Within DFT (PBE), SiC (Imm2) is found to have a volume of 11 Å³/atom. As measured, SiC (51-layer polytype, R3m) has a volume of 10.34 Å³/atom (diffraction).
Within DFT (PBEsol), MnFeCo3Ni3 (P-4m2) (+3.6% biaxial strain in the (001) plane) is found to have a magnetic moment of 1.4 μB/atom.